First-principles data

Mo1 S4 Te2 W2 (Cm) by PET-OMAD-S+D3(BJ) (machine-learned potential) → volume per atom 18.5 A^3/atom
Ba1 Ge1 Ir1 (P2_13), (001) face, film thickness 6.7 Å by vdW-DF2 → work function φ 3.16 eV
Cd2 S2 Se3 Zn3 (Cm), neutral zinc vacancy (next to 3 S and 1 Se), vs. pure elements, 30 atoms/cell by r²SCAN+D3(BJ)-ATM → formation energy E_f 4.11 eV
Ge1 Hf1 Ni1 (Pnma), (010) face, film thickness 7.7 Å by DFT-LDA (remark: doubtful: it includes the strain energy of another functional's geometry) → surface energy σ 2.55 J m⁻²
TaNbSi (Fmmm), (110) surface, 4.4 Å film by r2SCAN meta-GGA → surface energy σ 2.38 J m⁻²
LaRhPdSbAs (P4/nmm), neutral C interstitial, 30-atom cell by r2SCAN meta-GGA → maximum atomic displacement in the host lattice 0.322 Å
AgCNS (Pnnm) by DD-RSH-CAM → calculated largest energy gap near the Fermi level 4.910 eV, calculated electronic gap between occupied and empty levels 4.910 eV [experimental value: AgCNS (C2/c): band gap 3.4 eV (powder, nanostructure, diffuse reflectance)]
Au2 Ca1 Sr2 (P4/mbm), neutral strontium vacancy, vs. pure elements, 40 atoms/cell by DFT (PBEsol) → formation energy E_f 1.98 eV
As1 Ca1 P1 Pd2 (I4mm), tin incorporated on the arsenic sublattice, 1 in every 9 substituted by r²SCAN+SOC → electronic DOS in a window of about ±0.4 eV centered on the Fermi energy 0.393 states/eV per atom
ZrTi3Ge2 (I4mm) by HSEsol → electronic DOS in a window of about ±0.2 eV centered on the Fermi energy 0.750 states/eV per atom
orthorhombic RuB2 by HSE06 hybrid DFT → electronic DOS in a window of about ±0.4 eV centered on the Fermi energy 0.141 states/eV per atom
Br1 K3 O1 (P4/mbm), (100) face, film thickness 7.3 Å by HSE06 hybrid DFT → calculated energy gap 1.98 eV